zinc-blende InSb (F-43m), -0.8% uniaxial strain along [111]; LDA; volume 34 Å³ per atom [expt.: unstrained InSb (F-43m): volume 33.85 Å³/atom (diffraction)]
PtAgCuAl (Pmmm), +2% (001) biaxial strain; EAM (force field) (remark: doubtful: it relaxed to a cell whose proportions differ from the given one's by over 8%); volume 15 Å³ per atom
TiWTaC$_3$ (P3m1), -0.5% (0001) biaxial strain; PET-MAD-S 1.6 (machine-learned potential); volume 10 Å³ per atom
zincblende GaP (F$\bar{4}$3m); LDA; volume 20 Å³ per atom [expt.: volume 20.24 Å³/atom (diffraction)]
SnGe$_4$Te$_5$ (Cm); PET-OMAD-S (machine-learned potential); volume 27 Å³ per atom
WC-type NbN, +3% (0001) biaxial strain; MACE-MPA-0 (machine-learned potential); volume 11 Å³ per atom [expt.: unstrained NbN (P-6m2): volume 10.44 Å³/atom (diffraction)]
InGaSeTe (R3m), -1% (0001) biaxial strain; LDA; volume 28 Å³ per atom
Al$_2$AsSb (Cm), ordered Cm structure with 61% unlike-atom pairs; PET-OMAD-S (machine-learned potential); volume 26 Å³ per atom